Calculated properties

Cu₂HgSiS₄ [Pmn2₁, orthorhombic], zinc incorporated on the mercury sublattice, substitution level 1/4 by DFT-r2SCAN -> lattice parameter along the a axis 7.532 angstrom, lattice parameter b 6.443 angstrom, c 6.231 angstrom, average nearest-neighbor distance at the 4-coordinate dopant site 2.379 angstrom, change in cell volume per atom -1.571 %
Au₄CuInSn₆ [R3, rhombohedral], lithium incorporated on the gold sublattice (site 1 of 4), substitution level 1/8 by DFT-r2SCAN -> lattice parameter along the a axis 7.639 angstrom, c 16.37 angstrom, average nearest-neighbor distance at the 8-coordinate dopant site 2.815 angstrom, change in cell volume per atom -1.091 %
CaBiO2I [Cmcm], S substituting for O, 1 in 12 by DFT-r2SCAN -> lattice parameter along the a axis 5.849 angstrom, lattice parameter b 13.43 angstrom, c 5.754 angstrom, average nearest-neighbor distance at the 4-coordinate dopant site 2.579 angstrom, change in cell volume per atom 3.973 %
Ca₂AgAl₇ [P4mm, tetragonal], magnesium incorporated on the silver sublattice, substitution level 1/4 by DFT-r2SCAN -> lattice parameter along the a axis 4.229 angstrom, c 11.65 angstrom, average nearest-neighbor distance at the 5-coordinate dopant site 2.745 angstrom, change in cell volume per atom 1.145 %
Cd₂HgSTe₂ [I4̄m2, tetragonal] by DFT-r2SCAN -> lattice parameter along the a axis 4.498 angstrom, c 18.84 angstrom
Zr₅Te₄ [I4/m, tetragonal] by DFT-r2SCAN -> lattice parameter along the a axis 10.86 angstrom, c 3.882 angstrom [experimental value: a = 10.766, c = 3.842 Å (293 K, diffraction)]
CoTe [P4/nmm, tetragonal], gold incorporated on the cobalt sublattice, substitution level 1/16 by r²SCAN+rVV10 -> lattice parameter along the a axis 3.727 angstrom, c 6.080 angstrom, average nearest-neighbor distance at the 8-coordinate dopant site 2.665 angstrom, change in cell volume per atom 1.489 %
YCo₂SiP [I4mm, tetragonal] by DFT-PBEsol -> lattice parameter along the a axis 3.792 angstrom, c 9.519 angstrom
Ba₂CuO₂F [R3̄m, rhombohedral], nickel incorporated on the copper sublattice, substitution level 1/7 by DFT-r2SCAN -> lattice parameter along the a axis 4.235 angstrom, c 24.88 angstrom, average nearest-neighbor distance at the 2-coordinate dopant site 1.757 angstrom, change in cell volume per atom -0.197 %
ZrRuFeSn [F4̄3m, cubic] by DFT-r2SCAN -> lattice parameter along the a axis 6.333 angstrom
ZrTaNb₆ [Amm2, orthorhombic] by DFT-r2SCAN -> lattice parameter along the a axis 4.635 angstrom, lattice parameter b 6.717 angstrom, c 9.537 angstrom, density 9.279 g/cm^3, mean nearest-neighbor separation 2.838 angstrom, Ta–neighbour distance averaged over the 14 closest atoms 3.078 angstrom
HfO2 [Pca21], Pb substituting for Hf, 6.25% Pb by DFT-r2SCAN -> lattice parameter along the a axis 5.264 angstrom, lattice parameter b 5.042 angstrom, c 5.076 angstrom, average nearest-neighbor distance at the 7-coordinate dopant site 2.226 angstrom, change in cell volume per atom 0.908 %
Hf₆BGe₂ [P31m, trigonal], scandium incorporated on the hafnium sublattice (14-fold site), substitution level 1/18 by DFT-r2SCAN -> lattice parameter along the a axis 7.282 angstrom, c 3.573 angstrom, average nearest-neighbor distance at the 2-coordinate dopant site 2.517 angstrom, change in cell volume per atom 0.163 %
Co₅Pt₂Pd [I4/mmm, tetragonal] by DFT-r2SCAN (remark: doubtful: the cells may be in different spin or electronic states, so their differences needn't come from the stated change) -> lattice parameter along the a axis 5.341 angstrom, c 7.207 angstrom
Al4Zr2C5 [R-3m], Hg substituting for Al (site 1 of 2), 8.33% Hg by DFT-r2SCAN -> lattice parameter along the a axis 3.362 angstrom, c 41.63 angstrom, average nearest-neighbor distance at the 4-coordinate dopant site 2.266 angstrom, change in cell volume per atom 2.787 %
IrPdGe [P4/nmm], Ni substituting for Ir, 1 in 8 by DFT-PBEsol -> lattice parameter along the a axis 3.797 angstrom, c 6.301 angstrom, average nearest-neighbor distance at the 12-coordinate dopant site 2.681 angstrom, change in cell volume per atom -1.706 %